Calculated properties

| Formula | Space group | System | Method | Remark | Calculated energy gap [eV] | experiment |
|---|---|---|---|---|---|---|
| Pd5CdSb | P4/mmm | fixed Pd5InSb cell | BEEF-vdW | - | 0.0 | - |
| InAl3AsPSb2 | I212121 | fixed InGa3AsPSb2 cell | evGW0@r2SCAN | - | 1.6 | - |
| TaNi7 | I4/mmm | - | r²SCAN | - | 0.0 | - |
| Ag3AsSe3 | R3c | (0001) plane strained biaxially by +1.5% | r²SCAN | - | 1.1 | - |
| ZrPtS4 | P2/m | - | DFT-LDA | - | 0.6 | - |
| HgSnSeTe | P4/mmm | - | HSE | - | 0.0 | - |
| Ge4RuP4 | P1 | - | B3LYP | - | 2.4 | - |
| C4H6N2Te2Ge | Pmmn | P = 1 GPa | r2SCAN+D3(BJ) | - | 2.6 | - |
| Zr2PbP | P63/mmc | -1% biaxial strain in the (10-10) plane | GGA-PBEsol | - | 0.0 | - |
| MgZr3Ir2NiIn2 | Amm2 | - | HSE | - | 0.0 | - |
| MoTaS2Se2 | P-6m2 | -1.6% biaxial strain in the (0001) plane | rev-vdW-DF2 | - | 0.0 | - |
| PbSrPBr | R3m | +1% [1-100] uniaxial strain | HSE | - | 1.9 | - |
| spinel cadmium aluminate | Fd-3m | P = 4 GPa | MN12-SX | - | 4.7 | - |
| Sr2BiTaO6 | Amm2 | fixed Ba2BiTaO6 cell | HSE06@PBE | - | 2.2 | - |
| Sc2Pt6B | Fm-3m | - | WC | - | 0.0 | - |
| metacinnabar (mercury sulfide) | - | +1.5% equibiaxial strain in (001), other strain components zero | MS1 | - | 0.0 | HgS (F-43m): optical gap 0.54 eV (film, absorption edge from transmission and reflection) |
| Ni4SnSiO8 | F-43m | ferromagnetic alignment | r2SCANh | - | 2.8 | - |
| GaAlBSb3 | Cm | - | evGW0@r2SCAN | - | 0.7 | - |
| Mg3Sn4GeO8 | Pm | P = 3 GPa | r2SCAN0 | - | 1.6 | - |
| Ga6Al2Se5S3 | P3m1 | +3% equibiaxial strain in (0001), other strain components zero | r2SCAN+D3(BJ) | - | 1.2 | - |
| C4H4As8 | P21/c | P = 16 GPa | HSE | doubtful: the k-points may have missed a band edge, or a crossing of bands | 0.2 | - |
| ordered Sn0.5Si0.5O2 | R3m | - | mBJ | doubtful: the cells may differ in a second way, such as a distortion that only some of them made, so their differences needn't come from the stated change | 5.1 | - |
| TlLi2BiCl6 | R-3 | - | r²SCAN | - | 3.7 | - |
| AgGaSe2O8 | C2/m | +3.6% uniaxial strain along [001] | GGA-PBEsol | - | 0.9 | - |